{"compound": "ZrVMnOs", "space_group": "F-43m", "method": "GGA-PBE", "D(E) averaged from about 0.4 eV below to about 0.4 eV above E_F [states/eV per atom]": 0.491}
{"compound": "ordered Sn0.5Ge0.5S2", "space_group": "P-3m1", "method": "HSE", "calculated E_g [eV]": 1.47}
{"compound": "CuPt-ordered InP0.5As0.5", "space_group": "R3m", "system": "+2% biaxial strain in the (0001) plane", "method": "GGA-PBEsol", "volume [Å^3/atom]": 27.4}
{"compound": "HgCdSeTe", "space_group": "R3m", "system": "on the lattice of HgZnSeTe", "method": "HSE", "calculated E_g [eV]": 0.56}
{"compound": "CoPb2TeO6", "space_group": "Fm-3m", "method": "GGA-PBE", "remark": "not the ground state", "ΔH_f [eV per atom]": -0.94}
{"compound": "CoNi2Cu2", "space_group": "R3m", "system": "-0.75% biaxial strain in the (0001) plane", "method": "r²SCAN", "magnetic moment [μB per atom]": 0.59}
{"compound": "TiSnS3Se", "space_group": "P3m1", "method": "r2SCAN+rVV10", "elastic stiffness coefficient c33 [GPa]": 32.51, "elastic stiffness coefficient c44 [GPa]": 9.86, "Voigt-Reuss-Hill Poisson ratio ν_VRH": 0.234}
{"compound": "GeSi5", "space_group": "P3m1", "system": "at 2 GPa", "method": "PET-OMAD-S (machine-learned potential)", "wavenumber of the lowest-lying optical phonon at the Brillouin zone centre (negative if imaginary) [1/cm]": 74.41}
{"compound": "ReSTe", "space_group": "F-43m", "experiment": "volume = 21.19 Å³/atom (diffraction)", "method": "PET-MAD-S 1.6 (machine-learned potential)", "volume [Å^3/atom]": 21.3}
{"compound": "Na4CaCS", "space_group": "P-6m2", "method": "r²SCAN", "remark": "doubtful", "D(E) averaged from about 0.2 eV below to about 0.2 eV above E_F [states/eV per atom]": 0.084}
{"compound": "ordered AlAs0.75P0.25", "space_group": "P-43m", "method": "PET-OMAD-S (machine-learned potential)", "Vickers hardness (empirical model) [GPa]": 5.624, "v_L (polycrystal) [km/s]": 5.959, "speed of sound (shear waves, polycrystal) [km/s]": 3.313, "Debye temperature from elastic constants [K]": 390.6}
{"compound": "rock-salt CsBr", "space_group": "Fm-3m", "experiment": "CsBr (B2, Pm-3m): static permittivity = 6.5 (at 0.97 MHz)", "method": "GGA-PBEsol", "static ε_r": 5.8}
{"compound": "AlGa5Se6", "system": "2D slab, +0.75% biaxial strain in its plane", "method": "GGA-PBE", "E_strained − E_unstrained [meV/atom]": 0.633, "avg. in-plane σ_2D (tension > 0) [N/m]": 0.617}
{"compound": "SnSi4C5", "space_group": "R3m", "system": "at 12 GPa", "method": "GFN1-xTB (tight binding)", "wavenumber of the lowest-lying optical phonon at the Brillouin zone centre (negative if imaginary) [1/cm]": 84.97}
{"compound": "PbSiO4", "space_group": "F-43m", "method": "SevenNet-0 (machine-learned potential)", "G_Hill [GPa]": 11.72, "VRH Young's modulus [GPa]": 32.92, "elastic stiffness coefficient c11 [GPa]": 65.43, "elastic stiffness coefficient c12 [GPa]": 53.19, "elastic stiffness coefficient c44 [GPa]": 18.08, "Voigt-Reuss-Hill Poisson ratio ν_VRH": 0.404}
{"compound": "macedonite (lead(II) titanate)", "system": "-0.8% biaxial strain in the (001) plane", "experiment": "unstrained PbTiO3 (tetragonal, P4mm): highest zone-centre phonon = 794 cm⁻¹ (single crystal, A1(LO3) mode, Raman)", "method": "GGA-PBE", "remark": "doubtful: it relaxed to a cell whose proportions differ from the given one's by over 8%; without LO-TO splitting", "highest-frequency Γ mode without LO–TO splitting [1/cm]": 757}
{"compound": "Fe4Co3Pd", "space_group": "P4/mmm", "method": "GGA-PBEsol", "D(E) averaged from about 0.2 eV below to about 0.2 eV above E_F [states/eV per atom]": 0.677, "degree of spin polarisation around E_F [%]": -57.09, "largest atomic spin magnetic moment [μB]": 2.817}
{"compound": "BaCaTi2O6", "space_group": "P4/mmm", "system": "+2% uniaxial strain along [001], other dimensions held", "method": "PW91", "remark": "doubtful", "orientationally averaged effective hole mass (harmonic average) [m_0]": 1.183}
{"compound": "tin(IV) oxide (SnO2)", "space_group": "P6222", "experiment": "SnO2 (P42/mnm): band gap = 3.5 eV (approximate)", "method": "HSE", "calculated E_g (direct) [eV]": 3.545}
{"compound": "Ni3Fe", "space_group": "I4/mmm", "system": "-0.75% uniaxial strain along [110]", "method": "GGA-PBE", "unit-cell parameter a [angstrom]": 3.527, "c lattice constant [angstrom]": 7.110, "density ρ [g/cm3]": 8.708, "mean NN distance [angstrom]": 2.485, "smallest first-neighbour distance of iron [angstrom]": 2.485, "longest Fe bond length in the first coordination shell [angstrom]": 2.504}
{"compound": "In2Ga2AlAs5", "space_group": "Cm", "system": "+1.5% uniaxial strain along [001]", "method": "r²SCAN", "volume [Å^3/atom]": 25.1}
{"compound": "zinc-blende gallium(III) antimonide", "space_group": "F-43m", "experiment": "shear modulus = 35.4 GPa (zincblende, isotropic polycrystal average), Young's modulus = 76 GPa (cubic, 298 K), C11 = 88.87 GPa (single crystal, 293 K, ultrasonic), C12 = 41.43 GPa (zinc blende), C44 = 43.22 GPa (cubic), Poisson's ratio = 0.248 (isotropic average of measured elastic constants)", "method": "rev-vdW-DF2", "G_Hill [GPa]": 27.75, "VRH Young's modulus [GPa]": 68.47, "elastic stiffness coefficient c11 [GPa]": 69.51, "elastic stiffness coefficient c12 [GPa]": 29.51, "elastic stiffness coefficient c44 [GPa]": 34.56, "Voigt-Reuss-Hill Poisson ratio ν_VRH": 0.234}
{"compound": "ZrHfO4", "space_group": "P2/c", "system": "on the lattice of ZrTiO4", "method": "GGA-PBE", "wavenumber of the lowest-lying optical phonon at the Brillouin zone centre (negative if imaginary) [1/cm]": -89.26}
{"compound": "BaTeSe", "space_group": "Fmmm", "method": "GGA-PBEsol", "volume [Å^3/atom]": 34.1}